{"compound": "Ir2RhPt", "space_group": "Pmm2", "method": "PBEsol+DMFT", "max. long-lived d moment (PM state) [μB]": 0.112, "maximum instantaneous local moment of a d shell [μB]": 1.281, "m*/m_band": 1.058}
{"compound": "HfNb2VC4", "space_group": "I4/mmm", "method": "r2SCAN+D3(BJ)-ATM+SOC", "remark": "doubtful: it includes the strain energy of another functional's geometry", "E_f [eV atom⁻¹]": -0.72}
{"compound": "In4Sb3Se", "space_group": "I-42m", "method": "r2SCAN+SOC", "E_f [eV atom⁻¹]": -0.25}
{"compound": "BrCl", "space_group": "Cmcm", "system": "(100)-plane biaxial strain: +0.5%", "method": "HSE06+D3", "cell length a [Å]": 6.948, "cell length b [Å]": 4.948, "c-axis lattice parameter [Å]": 7.681, "ρ [g/cm³]": 2.901, "average nearest-neighbor distance ⟨d_NN⟩ [Å]": 2.373, "minimum first-shell distance around Cl [Å]": 2.373}
{"compound": "Zr4AuCu", "space_group": "I422", "method": "EAM (force field)", "remark": "without LO-TO splitting", "maximum zone-center phonon frequency (no LO-TO splitting) [1/cm]": 219}
{"compound": "zircon-type LuPO4", "space_group": "I41/amd", "system": "at 6 gigapascals", "method": "HSE06", "calculated minimum direct energy gap [eV]": 8.322, "experiment": "LuPO4 (I41/amd) at ambient pressure: optical gap = 8.6 eV (host exciton creation energy)"}
{"compound": "Mg2YIn5O2", "space_group": "I4/mmm", "method": "r2SCAN+rVV10", "DOS within ~0.4 eV of E_F [states/eV per atom]": 0.392}
{"compound": "Tl6WO12", "space_group": "R-3", "method": "r²SCAN", "remark": "without LO-TO splitting", "maximum zone-center phonon frequency (no LO-TO splitting) [1/cm]": 797}